Calculated properties

TM run on ordered ZnGe₀.₅Si₀.₅P₂ (I4̄2m) finished: hole effective mass (harmonic mean over directions) = 0.249 m₀
GGA-PBEsol run on ordered Nb₀.₅Ta₀.₅W₂ (Cmmm) (remark: without LO-TO splitting) finished: maximum zone-center phonon frequency (no LO-TO splitting) = 240 cm^-1
GGA-PBEsol run on RbKS (Pnma) finished: ΔHf = -1.07 eV/atom
DD-RSH-CAM run on Rb₂ZnO₂ (Ibam), on the lattice of K2ZnO2 finished: calculated electronic band gap = 6.09 eV
HLE17 run on Hf2SnGeO8 (C222) finished: electron band mass = 0.57 m₀
r²SCAN run on BaMgZrSe₄ (P4/nbm) finished: mass per unit volume = 4.138 g/cm³, average nearest-neighbor distance = 2.681 Å, unit-cell edge length a = 8.280 Å, unit-cell parameter c = 6.658 Å, average Zr-site bond length (4 nearest neighbors) = 2.535 Å
r²SCAN run on Ca₄AsSe₂Cl (I4/mmm) (remark: doubtful) finished: hole effective mass (harmonic mean over directions) = 0.615 m₀
HSE06 run on CdRh₂Al (Fm3̄m) finished: density of states within about 0.2 eV of the Fermi energy = 0.261 states/eV per atom, average vF = 8.567 10⁵ m/s, G_Hill = 73.66 GPa, polycrystalline Young's modulus (Hill) = 194.9 GPa, C11 = 272.6 GPa, C12 = 139.4 GPa
PET-OMat-S (machine-learned potential) run on Cd₃Zn₃S₂Se₄ (P3m1) finished: G_Hill = 20.42 GPa, polycrystalline Young's modulus (Hill) = 54.12 GPa, C11 = 76.82 GPa, C12 = 38.99 GPa, C13 = 33.81 GPa, C33 = 99.04 GPa
MS2 run on YRu₂Ga₃ (P6/mmm) finished: density of states within about 0.2 eV of the Fermi energy = 1.044 states/eV per atom
GGA-PBEsol run on CuHg₂BSe₂S₂ (Pmn2₁) (remark: without LO-TO splitting) finished: maximum zone-center phonon frequency (no LO-TO splitting) = 656 cm^-1
r²SCAN run on Rh5Al3 (Cmmm) finished: mass per unit volume = 9.144 g/cm³, average nearest-neighbor distance = 2.562 Å, unit-cell edge length a = 6.378 Å, lattice parameter b = 8.288 Å, unit-cell parameter c = 4.091 Å, average first-shell bond length around the Rh site = 2.714 Å
r²SCAN run on BaAgAl₆ (P4/mmm) finished: ab-plane electron-phonon resistivity at room temperature = 15.91 uOhm cm, phonon-induced electrical resistivity in the c direction at room temperature = 42.75 uOhm cm, electron-phonon mass enhancement parameter λ = 0.363, electron mean free path λ (300 K) = 11.10 nm
evGW0@r2SCAN run on Pb₂CdO₂I₂ (C2/m) finished: calculated electronic band gap = 3.02 eV
GGA-PBEsol run on LiMgGaO₃ (Imm2) finished: lowest Γ-point phonon frequency excluding acoustic modes (imaginary reported as negative) = 217.8 cm^-1, mean electronic dielectric constant ε∞ = 3.717, long-wavelength index of refraction (isotropic average) = 1.928
DD-RSH-CAM+SOC run on BaLaBS₄ (C2/m) finished: calculated electronic band gap = 3.53 eV
HSE06 run on Ag2Ga2Se3Te (C2) finished: calculated electronic band gap = 1.32 eV
GGA-PBEsol run on CsLiSnF6 (P312) finished: εs = 5.5
r²SCAN run on CsBi₂F₇ (Cmmm) finished: hole effective mass (harmonic mean over directions) = 0.820 m₀
GGA-PBEsol run on WMoN (P4/nmm) finished: atomic volume = 11.8 Å3/atom
r²SCAN run on CuSnP₂ (I4̄2d) finished: density of states within about 0.2 eV of the Fermi energy = 0.494 states/eV per atom
HSE06 run on B₃As₂Sb (I4̄m2), at 2.5 GPa finished: calculated direct band gap = 1.542 eV
PET-OMAD-S (machine-learned potential) run on SrLa (P3̄m1) (remark: without LO-TO splitting) finished: maximum zone-center phonon frequency (no LO-TO splitting) = 100 cm^-1
HSE06 run on LaMnCoP₂ (I4̄m2) finished: calculated electronic band gap = 0.00 eV
GGA-PBEsol run on ordered Sc₀.₇₅Ga₀.₂₅N (Cmmm) (remark: without LO-TO splitting) finished: maximum zone-center phonon frequency (no LO-TO splitting) = 664 cm^-1
r²SCAN run on ScZrRuCo (P4mm) (remark: without LO-TO splitting) finished: maximum zone-center phonon frequency (no LO-TO splitting) = 309 cm^-1
GGA-PBEsol run on Ba₂Cu (P3̄m1) finished: lowest Γ-point phonon frequency excluding acoustic modes (imaginary reported as negative) = 55.36 cm^-1, ab-plane electron-phonon resistivity at room temperature = 42.74 uOhm cm, phonon-induced electrical resistivity in the c direction at room temperature = 45.10 uOhm cm, electron-phonon mass enhancement parameter λ = 0.367, electron mean free path λ (300 K) = 5.727 nm
GGA-PBEsol run on trigonal BaSi2 (P-3m1), +2.4% uniaxial strain along [0001] (remark: without LO-TO splitting) finished: maximum zone-center phonon frequency (no LO-TO splitting) = 415 cm^-1; vs experiment: BaSi2 (orthorhombic, Pnma): highest zone-centre phonon = 486 cm⁻¹ (film, Raman microscopy)
GGA-PBEsol run on In₂AlNSb₂ (P3m1), at 4 GPa finished: c-axis resistivity–mean free path product = 83.21 10⁻¹⁶ Ω m²
r2SCAN+rVV10 run on Ta₂V₃Mn (R3̄m) finished: density of states within about 0.2 eV of the Fermi energy = 0.407 states/eV per atom
LDA run on Zr₂CoRh (P4/mmm) (remark: doubtful: it includes the strain energy of another functional's geometry) finished: ΔHf = -0.51 eV/atom
LDA run on Ta2HfAsP2 (Amm2) finished: density of states within about 0.2 eV of the Fermi energy = 0.684 states/eV per atom